Simulation summary

| Formula | Space group | Case | Functional | Remark | Result | lab value |
|---|---|---|---|---|---|---|
| tetragonal Rh2AuTi3 | P4/mmm, #123 | - | DFT-r2SCAN | - | D(E) averaged from about 0.2 eV below to about 0.2 eV above EF 0.810 states/eV per atom; spin polarization near the Fermi level 2.91 %; highest spin moment of any atom 0.776 Bohr magnetons | - |
| IrNi2InB | P4/mmm | - | LDA (VWN) | - | D(E) averaged from about 0.2 eV below to about 0.2 eV above EF 0.522 states/eV per atom | - |
| epsilon-Fe | - | - | DFT-r2SCAN | - | lowest Γ-point phonon frequency excluding acoustic modes (imaginary reported as negative) 244.3 cm-1 | - |
| tetragonal Cu6IrRh | P4/mmm, #123 | - | PET-OMat-S (machine-learned potential) | - | B0 172 GPa | - |
| rhombohedral NbLaBa2O6 | R-3, #148 | +1.6% biaxial strain in the (0001) plane, other dimensions held | GAM | - | average ε∞ 4.810; long-wavelength index of refraction (isotropic average) 2.193; birefringence Δn (ne − no) -0.022 | - |
| tetragonal CdRu2Y3 | P4/mmm, #123 | - | DFT-PBEsol | - | B0 88 GPa | - |
| cubic AlN | F-43m, #216 | - | vdW-DF-cx | - | atomic volume 10.6 Å3/atom | AlN (P63mc): volume = 10.43 Å³/atom (diffraction) |
| rhombohedral AuFeF6 | R-3, #148 | +1.6% biaxial strain in the (10-10) plane, other dimensions held | DFT-r2SCAN | without LO-TO splitting | maximum zone-center phonon frequency (no LO-TO splitting) 508 cm-1 | - |
| Ge4AsP3 | I4mm | at 9 GPa | DFT-r2SCAN | - | lowest Γ-point phonon frequency excluding acoustic modes (imaginary reported as negative) 80.63 cm-1 | - |
| Be2CdZn2S5 | R3m | +2% biaxial strain in the (11-20) plane | r2SCAN+D4 | - | atomic volume 18.8 Å3/atom | - |
| Ca4Bi2O | I4/mmm | - | r2SCAN+rVV10 | - | formation energy per atom -1.76 eV atom⁻¹ | - |
| trigonal AlGa2InAs4 | P3m1, #156 | - | DFT-HSE06 | - | calculated VBM–CBM gap 1.07 eV | - |
| Zr3Ti6CN2 | C2/m | +0.8% biaxial strain in the (001) plane | PET-MAD-S 1.6 (machine-learned potential) | - | atomic volume 15.5 Å3/atom | - |
| rutile VO2 | P42/mnm, #136 | - | N12 | - | atomic volume 9.6 Å3/atom | volume = 9.77 Å³/atom (diffraction) |
| orthorhombic CuPt3Ti4 | Pmmm, #47 | - | DFT-PBEsol | - | calculated VBM–CBM gap 0.00 eV | - |
| tetragonal Ni2HfSi2 | I4/mmm, #139 | - | HSEsol | - | D(E) averaged from about 0.2 eV below to about 0.2 eV above EF 0.314 states/eV per atom | - |
| rhombohedral Al4BP4Sb | R3m, #160 | at 3 GPa | SevenNet-l3i5 (machine-learned potential) | - | atomic volume 19.6 Å3/atom | - |
| monoclinic PbSnMg2S2Se2 | Cm, #8 | -1% uniaxial strain along [001] | DFT-r2SCAN | - | strain energy 0.438 meV per atom; applied uniaxial stress (σ > 0 for tension) -0.594 GPa | - |
| tetragonal InPt4Cd3 | I4/mmm, #139 | - | DFT-r2SCAN | - | mass density 14.94 g cm⁻³; average distance from each atom to its closest neighbor 2.843 Å; cell parameter a 4.222 Å; lattice parameter c 15.37 Å; average nearest-neighbor distance at the 12-coordinate In site 2.886 Å | - |
| orthorhombic Ru2V | Immm, #71 | -0.8% biaxial strain in the (100) plane | DFT-PBEsol | - | lowest Γ-point phonon frequency excluding acoustic modes (imaginary reported as negative) 96.03 cm-1 | - |
| cubic CuPdYMg | F-43m, #216 | - | DFT-r2SCAN | - | atomic volume 18.6 Å3/atom | - |
| hexagonal close-packed Rh | - | - | PBEsol+DMFT | - | largest screened d-shell local moment in the paramagnetic phase 0.170 Bohr magnetons; instantaneous d-shell moment (maximum over sites) 1.333 Bohr magnetons; ratio of the quasiparticle effective mass to the band mass 1.252 | - |
| Zr3Au2Cd | P4/mmm | on the lattice of Zr3Au2In | DFT-r2SCAN | - | ρλ along the c-axis 11.33 10⁻¹⁶ Ω m² | - |
| tetragonal GaInLi2O4 | I-4, #82 | at 12 GPa | DFT-r2SCAN | - | lowest Γ-point phonon frequency excluding acoustic modes (imaginary reported as negative) 141.9 cm-1 | - |